DFT results

According to r2SCAN, GaGe2 (space group I41/amd) has a formation energy per atom of 0.08 eV per atom.

At the derived from HSE06, and from the Bethe-Salpeter equation (on r2SCAN's bands, from G0W0's gap), with any spin-orbit correction level, Na3TlF6 (space group R3, rhombohedral) (gap: G0W0) shows an excitation energy of the lowest optically active exciton, including any spin-orbit correction of 5.68 eV.

According to r2SCAN+U, double perovskite Ba2MgMoO6 (temperature: 300) has a lattice thermal conductivity along the most conductive direction at 300 K (BTE, r2SCAN+U) of 7.02 W/mK, an average lattice thermal conductivity of the isotopically pure crystal at 300 K (BTE, r2SCAN+U) of 7.09 W/mK, a relative weight of four-phonon processes in the scattering of heat-conducting phonons at 300 K (r2SCAN+U Boltzmann transport) of 5.8 %, a r2SCAN+U BTE phonon MFP at 50% thermal conductivity accumulation at 300 K of 45.6 nm, a BTE-calculated LTC along the a axis at 300 K using r2SCAN+U of 7.02 W/mK and a b-axis κ_L at 300 K from the phonon BTE with r2SCAN+U of 7.02 W/mK.

According to r2SCAN+rVV10, chalcopyrite ZnSnN2 (space group I-42d, tetragonal) (temperature: 300) has a lattice contribution to the thermal conductivity at 300 K, maximized over direction (Boltzmann equation, r2SCAN functional) of 54.79 W/mK, a κ_L (avg., isotopically pure, 300 K, r2SCAN-BTE) of 59.44 W/mK, a r2SCAN BTE 4ph share of heat-carrying phonon scattering at T = 300 K of 5.5 %, a phonon MFP at 50% of cumulative κ_L at 300 K from the Boltzmann transport equation with r2SCAN of 190.0 nm, a κ_ph,a (300 K, r2SCAN BTE) of 49.12 W/mK and a lattice thermal conductivity along the b axis at 300 K (BTE, r2SCAN) of 49.12 W/mK.

At the BSE on r2SCAN level, AlNOF4 (space group Pmmn) shows a linear dichroism at the O 1s absorption edge of 14.39 Mb and a redshift of the first oxygen K-edge peak from the conduction band onset by the Bethe-Salpeter equation of 6.3 eV.

According to r2SCAN+U, Cs4NiO4 (space group I-4, tetragonal) has a formation energy per atom of -1.19 eV per atom.

At the PBEsol level, Sc3O4(311) (space group Fd-3m, cubic) (remark: perhaps lowered by a distortion) shows an E_surf of 1.16 J m⁻².

At the r2SCAN level, CaY2Au6(110) (space group I4/mmm, tetragonal) shows a workfunction of 3.56 eV.

According to r2SCAN+rVV10, As2TeO8 (space group P41) has a bulk modulus B of 113 GPa.

According to Meep, on r2SCAN, NiAs-type PtSn (space group P63/mmc, hexagonal) has a dense-line contrast of the mask of 93.3 % and a mask ΔBF between two pitches of 9.3 nm.

At the r2SCAN level, Ca2AlSbO6(11-1) (space group P21/c, monoclinic) shows an E_surf of 1.59 J m⁻².

At the r2SCAN level, defect chalcopyrite CdAl2S4 (space group I-4, tetragonal) shows an atomic volume of 22.7 A^3/atom. As measured, CdAl2S4 (I-4) has a volume of 22.82 Å³/atom (diffraction).

According to HSE06, TbNbO4 (space group P2/c, monoclinic) (remark: 4f levels left out) has a calculated E_gap of 4.96 eV.

According to r2SCAN, PbMoO4 (space group P21/c, monoclinic) has an atomic volume of 13.9 A^3/atom. As measured, PbMoO4 (I41/a) has a volume of 14.88 Å³/atom (diffraction).

According to Slack's formula on r2SCAN+U's elastic constants, Mg4NiO5 (space group P63/mmc, hexagonal) has a phonon thermal conductivity at T = 300 K (Slack model) of 16.3 W/mK.

According to r2SCAN, Li2BaMo2O8 (space group C2/c) has a shear modulus of 15 GPa and a Young's modulus (Y) of 40 GPa.

According to r2SCAN+rVV10, for the best-conducting or the mean polarisation, TaC (space group P63/mmc, hexagonal) (remark: above a zero of ε1 at 0.57 eV that is too damped to count) has an energy of the lowest-lying plasmon mode for the most conducting or the mean polarization of 23.88 eV.

According to Boltzmann equation in PET-OMAD, on a structure that the potential relaxed and DFT didn't, Be2GaGeON3 (space group Pmn21, orthorhombic) (temperature: 300, grain: 20) has a wave-like tunneling fraction of κ_L at 300 K from the Boltzmann transport equation with a machine learning potential of 2.53 %, a MLIP-BTE ratio of four-phonon to total scattering for heat-conducting modes at T = 300 K of 4.2 %, a MFP below which phonons contribute 50% of κ_lat at 300 K (ML potential, BTE) of 50.3 nm, a phonon thermal conductivity along a at 300 K from the BTE with MLIP force constants of 9.58 W/mK, a lattice thermal conductivity κ_b at 300 K from BTE calculations with an ML potential of 11.06 W/mK and a lattice thermal conductivity along the c axis at 300 K (BTE, MLIP) of 14.47 W/mK.

At the r2SCAN+rVV10 level, CaGeTe2 (space group Pmn21, orthorhombic) shows an atomic volume of 30.0 A^3/atom.

At the r2SCAN+U, at 0 K, by one route level, Bi2FeInO6 (space group Pc) shows a P_s of 73.2 μC/cm².

At the HSE06 level, BeGeN2 (space group Pna21, orthorhombic) (remark: with a line 88% as strong at 724 cm⁻¹) shows a position of the strongest IR peak (HSE06) of 687 1/cm.

According to r2SCAN, AlTaN2 (space group P63/mmc, hexagonal) has a mass density of 10.40 g/cm^3, a decomposition energy ΔE_d (compound minus competing phases) of 114 meV per atom and a crystal binding energy relative to isolated atoms of 6.66 eV per atom.

At the r2SCAN level, PbThTeO6 (space group P212121, orthorhombic) shows a formation energy per atom of -2.15 eV per atom.

According to HSE06, ZnPt2O5 (space group Cc, monoclinic) has an atomic volume of 10.8 A^3/atom.